First-principles data

Sr2Al2SiO7 in P-421m
functional: r2SCAN meta-GGA
volume: 13.4 Å³/atom

Cu5GaO4 in P-3m1
functional: HSE06 hybrid DFT
volume: 12.6 Å³/atom

K2Ti5Te8 in Pm
functional: r2SCAN meta-GGA
volume: 28.2 Å³/atom

LaMg2MnGaP4 in P21/c
functional: r²SCAN+rVV10
volume: 22.6 Å³/atom

ZnGa2As2 in Pm
functional: r²SCAN+rVV10
volume: 21.2 Å³/atom

LaAgFe2O6 in R32
functional: r2SCAN meta-GGA
volume: 11.0 Å³/atom

YCo in I41/amd
functional: r2SCAN meta-GGA
volume: 20.9 Å³/atom

CaNF in P2/m
functional: r2SCAN meta-GGA
volume: 15.2 Å³/atom

InZr3N5 in Cmcm
functional: r2SCAN meta-GGA
volume: 12.4 Å³/atom

GaCrMoTe4 in P3
functional: r²SCAN+rVV10
volume: 27.0 Å³/atom

Hf2ON2 in C2/m
functional: HSE06 hybrid DFT
volume: 13.8 Å³/atom

LaCrCo8Si4 in I4/mcm
functional: r2SCAN meta-GGA
volume: 12.5 Å³/atom

NbVS3 in P312
functional: r²SCAN+rVV10
volume: 17.3 Å³/atom

Ca2Y2O5 in C2/m
functional: r2SCAN meta-GGA
volume: 15.2 Å³/atom

Ir2OS3 in P21/c
functional: r²SCAN+rVV10
volume: 15.1 Å³/atom

Cu3FeIn2Te6 in P-4m2
functional: r²SCAN+rVV10
volume: 28.5 Å³/atom

Sc2Au4ZnAl in Pmma
functional: r2SCAN meta-GGA
volume: 18.2 Å³/atom

BaYCuFeO5 in P4/nmm
functional: r²SCAN+U
volume: 12.8 Å³/atom

YBiIrO5 in P4/nmm
functional: r²SCAN+rVV10
volume: 14.4 Å³/atom

ThScZrP2ON in R3m
functional: r2SCAN meta-GGA
volume: 17.5 Å³/atom

Cu2CTe3 in Imm2
functional: r²SCAN+rVV10
volume: 21.9 Å³/atom

CuAl3O5 in P-3m1
functional: r2SCAN meta-GGA
volume: 9.5 Å³/atom

Mg10Ga2TiV2O20 in P1, no spin
functional: r2SCAN meta-GGA
volume: 10.7 Å³/atom

Mn4Rh3Pt in I4/mmm
functional: r²SCAN+rVV10
volume: 13.8 Å³/atom

PrY3H6 in P-3m1
functional: r²SCANh
volume: 14.3 Å³/atom

CaRh2O4 in Pnma
functional: r2SCAN meta-GGA
volume: 10.9 Å³/atom
lab value: volume = 10.48 Å³/atom (diffraction)

Ba5NiO2 in I4/mmm
functional: r2SCAN meta-GGA
volume: 43.0 Å³/atom

Rb2HgSnTe4 in I-42m
functional: r²SCAN+rVV10
volume: 36.0 Å³/atom
lab value: volume = 35.31 Å³/atom (100 K, diffraction)

BaAuInO4 in Pnna
functional: r2SCAN meta-GGA
volume: 16.0 Å³/atom

La4Mo6O19 in I23
functional: r2SCAN meta-GGA
volume: 12.8 Å³/atom

LiGdHfO4 in Pnma
functional: r2SCAN meta-GGA
volume: 12.9 Å³/atom

Pt4Ga7 in Fd-3m
functional: r2SCAN meta-GGA
volume: 18.5 Å³/atom